Calculated properties

Task: estimate the LAK result for monoclinic NiWO$_4$ ((010) biaxial strain, ε = -1%).
Answer: highest spin magnetic moment among all atomic sites 1.690 Bohr magnetons
As measured, NiWO4 (P2/c) has an ordered moment of 2.25 μB (for Ni, by neutron diffraction, on a single crystal).

Q: What does r2SCAN give for MnZnGa$_4$O$_8$ (space group F-43m) ((111) biaxial strain, ε = +2%)?
A: The highest spin magnetic moment among all atomic sites is 4.474 Bohr magnetons, the strain energy is 9.069 meV/atom and the ⟨σ$_∥$⟩ (tension positive) is 6.865 GPa.

Task: estimate the r2SCAN result for HfNb2P (space group Cmcm).
Answer: longest Hf bond length in the first coordination shell 3.505 Å

Task: estimate the mTASK result for 2H-WSe$_2$ (+3.38% shear deformation between [1-100] and [11-20]) (remark: doubtful).
Answer: electron band mass 0.56 m₀